[HSE12s] orthorhombic InBPSb (space group #25): density of states within about 0.2 eV of the Fermi level = 0.176 states/eV per atom
[DFT-LDA] orthorhombic copper germanium telluride (Cu2GeTe3) (space group #44) (remark: without LO-TO splitting): highest zone-center phonon frequency = 218 cm-1
[DFT (PBEsol)] Cs2TeICl5 (space group I4mm): mean electronic relative permittivity = 3.735, long-wavelength refractive index (mean over directions) = 1.933, birefringence (extraordinary less ordinary index) = 0.112
[r2SCAN meta-GGA] monoclinic Cu2PtRhTe8 (space group #12): density of states within about 0.4 eV of the Fermi level = 0.391 states/eV per atom, highest zone-centre vibration of the computed cell = 208.1 cm⁻¹, energy of mixing from PtCuTe4 and RhCuTe4 in the P2/m structure = 0.462 meV/atom
[DFT (PBEsol)] cubic AlW3 (space group #223): formation energy = -0.07 eV/atom
[DFT (PBEsol)] monoclinic Lu6N3S2O (space group #12): density of states within about 0.4 eV of the Fermi level = 0.246 states/eV per atom, shear modulus (Hill average) = 101.0 GPa, Young's modulus (Hill average) = 247.2 GPa, Poisson's ratio (Hill average) = 0.223, longitudinal speed of sound in a polycrystal = 5.084 km/s, transverse speed of sound in a polycrystal = 3.034 km/s
[OFR2] orthorhombic SnSrSeTe (space group #25): mean electron effective mass = 0.36 m_e
[DFT (PBEsol)] tetragonal Hg4PbSe2Te3 (space group #119): computed band gap = 0.00 eV
[DFT (PBEsol)] monoclinic ZrHfCoFeMn2Si4 (space group #3): density of states within about 0.4 eV of the Fermi level = 0.744 states/eV per atom, spin polarisation near the Fermi level = -36.53 %, shear modulus (Hill average) = 84.69 GPa, Young's modulus (Hill average) = 221.0 GPa, highest zone-centre vibration of the computed cell = 512.1 cm⁻¹, largest spin moment on one atom = 1.716 μB
[rVV10] tetragonal ZnAt2 (space group #137) (remark: doubtful): hole mass (harmonic mean over directions) = 0.324 m_e
[MACE-MPA-0 (machine-learned potential)] monoclinic ZnHg2CdTeS3 (space group #8): volume = 27.4 Å³/atom
[PET-OMat-S (machine-learned potential)] monoclinic CoFeSi2 (space group #12): volume = 10.6 Å³/atom
[HLE17] BaB2SiTe6 (space group P1) (remark: doubtful): mean electron effective mass = 1.12 m_e
[HISS] tetragonal MoWV2Ta2 (space group #99), on the lattice of Ta2V2WCr: density of states within about 0.2 eV of the Fermi level = 0.779 states/eV per atom
[r2SCAN meta-GGA] tetragonal europium disilicide (EuSi2) (space group #139) (remark: without LO-TO splitting): highest zone-center phonon frequency = 484 cm-1
[HLE16] ZnGa4P4S (space group R3m): mean electron effective mass = 0.22 m_e
[DFT (PBEsol)] Ti6AuTe2 (space group P-62m): volume = 17.9 Å³/atom
[PBEsol+D3(BJ)] cubic AlAgRb2I6 (space group #225): formation energy = -1.30 eV/atom
[r²SCAN+SOC] C54 Al2Ru, +0.5% biaxial strain in the (100) plane (remark: doubtful: the gap is so narrow that the bands may be crossed or inverted): computed band gap = 0.12 eV; vs experiment: unstrained Al2Ru (Fddd): band gap 0.3 eV (polycrystal, 95% dense, Arrhenius fit of resistivity above 500 K)
[HSE06 hybrid DFT] Sr3CaO4 (space group Pm-3m): lattice constant a = 5.087 Å, density = 4.629 g/cm³, mean distance to the nearest neighbour = 2.543 Å, shortest distance from Ca to its first shell of neighbours = 2.543 Å, longest distance from Ca to its first shell of neighbours = 2.543 Å
[HSE06 hybrid DFT] monoclinic Pb5SrS6 (space group #12): density = 6.801 g/cm³, mean distance to the nearest neighbour = 2.988 Å, lattice constant a = 7.327 Å, lattice constant b = 12.69 Å, lattice constant c = 7.329 Å, β of the conventional cell = 109.5 °
[r2SCAN meta-GGA] Zr6ScGa2O3 (space group C2/m): formation energy = -1.46 eV/atom
[r2SCAN meta-GGA] tetragonal ZnPtTi4 (space group #123): resistivity times mean free path, ρλ (along c) = 26.77 10⁻¹⁶ Ω m²
[HSE06 hybrid DFT] tetragonal Cd3SeTe2 (space group #115): computed band gap = 1.35 eV
[HSE06 hybrid DFT] Mg2SnGeSe6 (space group R3): computed smallest direct gap = 0.878 eV
[optB88-vdW] tetragonal SnCdNa2Se4 (space group #82): mean electron effective mass = 0.22 m_e
[r²SCAN+rVV10] trigonal WNbSSe3 (space group #156), at 2 GPa: density of states within about 0.2 eV of the Fermi level = 0.443 states/eV per atom
[LDA+SOC] trigonal Sn2Ge7Si3 (space group #156): computed band gap = 0.00 eV
[r2SCAN meta-GGA] Mo2GeSi3 (space group P4mm): resistivity times mean free path, ρλ (along c) = 53.65 10⁻¹⁶ Ω m²
[rev-vdW-DF2] orthorhombic monochlorogermane (GeH3Cl) (space group #36), at 3 GPa: volume = 13.2 Å³/atom
[HSE06 hybrid DFT] rock-salt lead monoselenide (space group #225), +1.8% shear strain between [001] and [110]: lowest optical phonon at the zone centre (negative if imaginary) = 18.59 cm⁻¹
[PET-OMAD-S (machine-learned potential)] monoclinic lanthanum dititanate (La2Ti2O7) (space group #12) (remark: doubtful: it relaxed to a cell whose proportions differ from the given one's by over 8%; without LO-TO splitting): highest zone-center phonon frequency = 819 cm-1